Simulation summary

[DFT (PBEsol)] wurtzite-derived Mg2SbN3 [Cmc21]: cell volume per atom = 13.5 Å3/atom
[DFT (PBEsol)] ZrTi3Pd12 [P-3m1]: cell volume per atom = 14.8 Å3/atom
[MACE-MPA-0 (machine-learned potential)] CdHfTiO5 [Cmc21]: cell volume per atom = 13.8 Å3/atom
[r2SCAN meta-GGA] MgAgSn [F-43m]: cell volume per atom = 22.7 Å3/atom
[DFT (PBEsol)] KRb3Al4As4O2 [P1]: cell volume per atom = 23.4 Å3/atom
[r2SCAN meta-GGA] Sr2Ga2Al [C2/m]: cell volume per atom = 26.8 Å3/atom
[r2SCAN meta-GGA] tetragonal double perovskite Cs2AgAuCl6: cell volume per atom = 29.7 Å3/atom [observed: volume 29.98 Å³/atom (diffraction)]
[r2SCAN meta-GGA] Ga2AlAsP2 [C2221]: cell volume per atom = 21.1 Å3/atom
[DFT (PBEsol)] ZrMnRh2 [Fm-3m]: cell volume per atom = 15.4 Å3/atom
[r2SCAN meta-GGA] Ta4NbMo [P4/mmm]: cell volume per atom = 17.6 Å3/atom
[SCAN] Cu2AgInTiSe4 [P-42m]: cell volume per atom = 25.1 Å3/atom
[r2SCAN meta-GGA] FeMn2Pd2Ni3 [P2/m] (remark: not the ground state): cell volume per atom = 13.0 Å3/atom
[DFT (PBEsol)] Hf3Ti5Zn2 [Amm2] (remark: doubtful: it relaxed to a cell whose proportions differ from the given one's by over 8%): cell volume per atom = 17.4 Å3/atom
[HSE06 hybrid DFT] BaSrAgSbO6 [I-4]: cell volume per atom = 13.9 Å3/atom
[MACE-MPA-0 (machine-learned potential)] Sc2Ru3Ni [R-3m]: cell volume per atom = 15.9 Å3/atom
[r2SCAN meta-GGA] MgHg4STe4 [Imm2]: cell volume per atom = 32.8 Å3/atom
[SevenNet-l3i5 (machine-learned potential)] Cs3RbPd2H8 [P-4]: cell volume per atom = 24.9 Å3/atom
[HSE06 hybrid DFT] RbAlO2 [I-42d]: cell volume per atom = 15.5 Å3/atom [observed: RbAlO2 (Fd-3m): volume 15.47 Å³/atom (diffraction)]
[MACE-MPA-0 (machine-learned potential)] Ca3Ga2Ge2 [Immm]: cell volume per atom = 24.3 Å3/atom
[DFT (PBEsol)] RbO2F2 [C2/m]: cell volume per atom = 20.4 Å3/atom
[rVV10] GeO [Pmn21]: cell volume per atom = 16.6 Å3/atom
[PET-OMat-S (machine-learned potential)] Mg4CuAu2Ge [C2/m]: cell volume per atom = 17.7 Å3/atom
[r2SCAN+D3(BJ)] Hf3SSe3Te2 [Cm]: cell volume per atom = 26.7 Å3/atom
[r2SCAN meta-GGA] La8SbPTe6 [C2/m]: cell volume per atom = 33.6 Å3/atom
[HSE06 hybrid DFT] K2Pt [Fm-3m]: cell volume per atom = 37.5 Å3/atom
[DFT (PBEsol)] SrSc2O4 [Cmcm]: cell volume per atom = 12.4 Å3/atom
[MACE-MPA-0 (machine-learned potential)] Sc6Cd5Si [Cmmm]: cell volume per atom = 21.5 Å3/atom
[r2SCAN meta-GGA] MoCrAs2P2 [Cm]: cell volume per atom = 14.8 Å3/atom
[MACE-MPA-0 (machine-learned potential)] CsAlSe2 [C2/c]: cell volume per atom = 35.7 Å3/atom
[r2SCAN meta-GGA] Y5Bi4S [I4/m]: cell volume per atom = 29.5 Å3/atom
[DFT (PBEsol)] Ca2Zn11CuGe4 [I4/mmm]: cell volume per atom = 16.3 Å3/atom
[HSE06 hybrid DFT] LiLuS2 [I41/amd]: cell volume per atom = 19.6 Å3/atom